Calculated properties

DFT-PBEsol run on TaNbCu2Al2 (space group Amm2), neutral niobium-on-aluminum antisite defect (Nb(Al)) (next to 2 Al, 4 Cu, 3 Nb and 3 Ta), cell size N_atoms = 36 (remark: doubtful: the average over energy may be far from the value at the Fermi level itself, and can even change the other way) finished: N(E) within ~0.4 eV of E_F = 0.669 states/eV per atom
DFT-HSE06 run on CaLaAgTe3(110) surface (space group P21/m), 7.7 Å slab (remark: doubtful: it includes the strain energy of another functional's geometry) finished: surface energy σ = 0.49 J/m2
DFT-r2SCAN run on TiFeIrIn (space group F-43m) finished: N(E) within ~0.4 eV of E_F = 0.413 states/eV per atom
DFT (LDA) run on Ti4SiC2S (space group P-6m2), neutral S vacancy, 32-atom cell finished: N(E) within ~0.4 eV of E_F = 0.438 states/eV per atom
DFT (LDA) run on stannite copper iron tin sulfide (remark: not the ground state) finished: N(E) within ~0.2 eV of E_F = 0.449 states/eV per atom, spin polarization near E_F = -38.55 %, largest on-site spin moment = 2.902 μB
DFT-HSE06 run on CdZnS2 (space group Cm) finished: formation enthalpy = -0.87 eV per atom
DFT-HSE06 run on W2Mo5C7 (space group P-6m2) finished: elastic stiffness coefficient c33 = 991.3 GPa, elastic stiffness coefficient c44 = 309.9 GPa, Poisson's ratio ν_H in the Hill approximation = 0.207
r2SCAN+SOC run on BaRhAl6 (space group P4/mmm), neutral aluminum-on-rhodium antisite defect (Al(Rh)), cell size N_atoms = 32 finished: N(E) within ~0.4 eV of E_F = 0.305 states/eV per atom
r2SCAN+D3(BJ)+SOC run on Hf2MoPd(110) surface (space group Fm-3m), 4.6 Å slab (remark: doubtful) finished: N(E) within ~0.2 eV of E_F = 0.664 states/eV per atom
BEEF-vdW run on SrAu6Si (space group R-3m), (11-20) surface, 10.1 Å film (remark: doubtful: it includes the strain energy of another functional's geometry) finished: surface energy σ = 0.73 J/m2
DFT-HSE06 run on MoCo5(10-10) surface (space group P-62m), 3.8 Å slab finished: total magnetic moment per atom = 1.82 μB per atom
DFT-HSE06 run on alpha-gallium(II) bromide finished: calculated E_g = 4.00 eV
DFT-r2SCAN run on K2TlInO4 (space group P2/m), neutral Tl vacancy, 32-atom cell, from the pure elements finished: formation energy = 6.58 eV
DFT-PBEsol run on RuRhCoAl3 (space group P4mm) finished: N(E) within ~0.4 eV of E_F = 0.432 states/eV per atom
DFT-PBEsol run on Rb3GaF6 (space group P-1) finished: calculated max. energy gap near E_F = 5.878 eV, calculated E_LUMO − E_HOMO = 5.878 eV
DFT-r2SCAN run on MgNi2Al (space group Fm-3m), neutral aluminum-on-magnesium antisite defect (Al(Mg)), cell size N_atoms = 32 finished: average displacement of first-nearest-neighbor atoms away from the defect site = -0.068 angstrom, maximum host-atom displacement = 0.068 angstrom
DFT-PBEsol run on Al6P2AsSb3 (space group P3m1) finished: calculated max. energy gap near E_F = 0.202 eV, calculated E_LUMO − E_HOMO = 0.202 eV
DFT-HSE06 run on Hg2GeSe4 (space group I-4) finished: calculated max. energy gap near E_F = 1.279 eV, calculated E_LUMO − E_HOMO = 1.279 eV [lab value: band gap = 1.17 eV (powder, UV-vis diffuse reflectance)]
SevenNet-0 (machine-learned potential) run on Pt3Cu2Al10 (space group I4/mmm), neutral Al vacancy (next to 4 Cu), 30-atom cell, from the pure elements finished: formation energy = 1.61 eV
DFT-HSE06 run on K2MgH3F (space group Immm), (100) surface, 9.9 Å film finished: E_vac − E_VBM = 4.78 eV
DFT-r2SCAN run on ScCr2Te4(010) surface (space group C2/m), 9.9 Å slab finished: N(E) within ~0.2 eV of E_F = 0.333 states/eV per atom, spin polarization near E_F = 99.80 %, largest on-site spin moment = 3.700 μB
DFT-PBEsol run on LaSc2Al2 (space group P4/mbm), (100) surface, 17.0 Å film finished: work function Φ = 3.91 eV
MS1 run on CoAu2CuSn4 (space group P3m1) finished: N(E) within ~0.2 eV of E_F = 0.409 states/eV per atom
mBEEF run on In2Ga2Al3As7 (space group Cm), antimony substituting for arsenic (Sb(As)) (site 3 of 4), 1 out of 14 (remark: doubtful: it includes the strain energy of another functional's geometry) finished: energy of substitution = 0.81 eV